Calculated properties

[DFT-PBE] RbTiO(PO4) (space group No. 33): K0 = 78 GPa
[HSE06+D3] LiBa4Ga5Se12 (space group No. 114): unit cell dimension a = 13.441 Å, lattice parameter c = 6.443 Å; vs lab value: a = 13.591, c = 6.515 Å (93 K, diffraction)
[r2SCAN+D3] hambergite (Be2(BO3)(OH)): unit cell dimension a = 4.419 Å, lattice constant b = 9.685 Å, lattice parameter c = 12.060 Å; vs lab value: a = 4.436, b = 9.654, c = 12.347 Å (diffraction, on the paper's own axes)
[hybrid DFT (HSE06)] Cu2ZnSiS4 (space group Pmn21), on the r2SCAN structure: calculated band gap Eg = 2.7 eV; vs lab value: optical gap 3.25 eV (orthorhombic wurtz-stannite, optical band edge)
[PBE+D3] CaSnO3 (space group No. 62): unit cell dimension a = 5.715 Å, lattice constant b = 7.931 Å, lattice parameter c = 5.532 Å; vs lab value: a = 5.681, b = 7.906, c = 5.532 Å (diffraction, on the paper's own axes)
[r2SCAN+U] BaYb2CuO5 (space group Pnma) (remark: in its own antiferromagnetic order): net magnetic moment μ = 0.0 μ_B/atom
[LAK] Li2In2GeSe6 (space group Cc): volume = 28 Å^3/atom; vs lab value: volume 25.68 Å³/atom (296 K, diffraction)
[B3LYP] Na2CdSnS4 (space group No. 5): volume = 28 Å^3/atom
[DFT (r2SCAN)] ferroelectric Sn2P2S6: calculated min. direct gap = 2.45 eV
[revPBE] α-LiFePO4 (remark: of the electrons alone, at long wavelengths): optical index n = 1.90, birefringence δ = 0.0969; vs lab value: refractive index 1.7 (triphylite, at 589 nm, middle principal value), size of the birefringence 0.008 (triphylite)
[r2SCAN+rVV10, Reuss's bound, as under hydrostatic pressure] titanite-type CaSi2O5: K0 = 178 GPa; vs lab value: bulk modulus 178.2 GPa (single crystal, single-crystal X-ray diffraction to 5.9 GPa)
[DFT-PBE] GdPd (space group No. 63): volume = 23 Å^3/atom; vs lab value: volume 22.41 Å³/atom (diffraction)
[DFT (r2SCAN)] bytízite (Cu3SbSe3): volume = 21 Å^3/atom; vs lab value: volume 20.70 Å³/atom (diffraction)
[r2SCANh] cubic Laves phase LaAl2: orientation-averaged shear modulus G = 49.4 GPa, E_iso = 120 GPa, ν (polycrystalline) = 0.220, elastic stiffness coefficient c11 = 152 GPa, elastic stiffness coefficient c12 = 31.6 GPa, elastic stiffness coefficient c13 = 31.6 GPa; vs lab value: C11 144 GPa
[DFT (LDA)] monoclinic CsH2PO4 (space group No. 11): orientation-averaged shear modulus G = 13.3 GPa, E_iso = 35.0 GPa, ν (polycrystalline) = 0.317, elastic stiffness coefficient c11 = 139 GPa, elastic stiffness coefficient c12 = 16.7 GPa, elastic stiffness coefficient c13 = 15.3 GPa
[GLLB-SC] rock-salt SrSe (space group No. 225), based on the r²SCAN-rVV10 crystal structure: calculated band gap Eg = 4.4 eV; vs lab value: band gap 3.81 eV (NaCl type, single crystal, 2 K, indirect, X conduction band to Gamma valence band)
[AM05] karrooite (MgTi2O5): volume = 11 Å^3/atom; vs lab value: volume 11.37 Å³/atom (diffraction)
[r2SCAN+U] sursassite Mn2Al3Si3O11(OH)3: orientation-averaged shear modulus G = 84.0 GPa, E_iso = 211 GPa, ν (polycrystalline) = 0.255, elastic stiffness coefficient c11 = 230 GPa, elastic stiffness coefficient c12 = 93.4 GPa, elastic stiffness coefficient c13 = 85.3 GPa
[revPBE] Fe2MnGa (space group No. 225): volume = 12 Å^3/atom
[RPBE] cubic Sc2O3 (space group No. 206): unit cell dimension a = 9.979 Å; vs lab value: a = 9.845 Å (cubic)
[BLYP] CoS2 (space group No. 205): calculated band gap Eg = 0.0 eV; vs lab value: band gap 0 eV (a metal, no gap)
[BLYP] zircon-type YbPO4: formation energy = -2.7 eV per atom; vs lab value: formation enthalpy -1937 kJ/mol (powder, 298 K, oxide-melt drop solution calorimetry)
[DFT-PBE] Cs2HfF6 (space group P-3m1): unit cell dimension a = 6.501 Å, lattice parameter c = 5.178 Å; vs lab value: a = 6.39, c = 5 Å (hexagonal, powder, X-ray diffraction card)
[PBE0] BaCuTeF (space group No. 129), r²SCAN-relaxed geometry: calculated min. direct gap = 2.60 eV; vs lab value: band gap 2.3 eV
[AFQMC, under hydrostatic pressure] NaCl-type CaTe, based on the r²SCAN-rVV10 crystal structure (remark: in a supercell of 8 atoms, carried to the infinite crystal by the RPA): K0 = 40 GPa; vs lab value: bulk modulus 41.8 GPa (rocksalt)
[DFT-PBE] Pb2MnO4 (space group P-421c): volume = 16 Å^3/atom; vs lab value: volume 14.98 Å³/atom (diffraction)
[r2SCAN+rVV10] Ti2InC (space group P63/mmc): orientation-averaged shear modulus G = 109 GPa, E_iso = 260 GPa, ν (polycrystalline) = 0.195, elastic stiffness coefficient c11 = 312 GPa, elastic stiffness coefficient c12 = 72.5 GPa, elastic stiffness coefficient c13 = 60.3 GPa
[r2SCAN0] Sc5Si3 (space group No. 193): unit cell dimension a = 7.867 Å, lattice parameter c = 5.821 Å; vs lab value: a = 7.861, c = 5.812 Å (Mn5Si3 type)
[DD-RSH-CAM with spin-orbit coupling] Cs2Hg3S4 (space group No. 72), based on the r²SCAN-rVV10 crystal structure: calculated min. direct gap = 3.55 eV; vs lab value: band gap 2.81 eV (direct)
[PBE0] tetragonal BaC2 (space group I4/mmm): unit cell dimension a = 4.376 Å, lattice parameter c = 7.216 Å; vs lab value: a = 4.4, c = 7.06 Å (C11 type)
[HSEsol] ZnTe (space group F-43m): K0 = 52 GPa; vs lab value: bulk modulus 51 GPa
[revPBE] A15 Nb3Al (space group No. 223): net magnetic moment μ = 0.0 μ_B/atom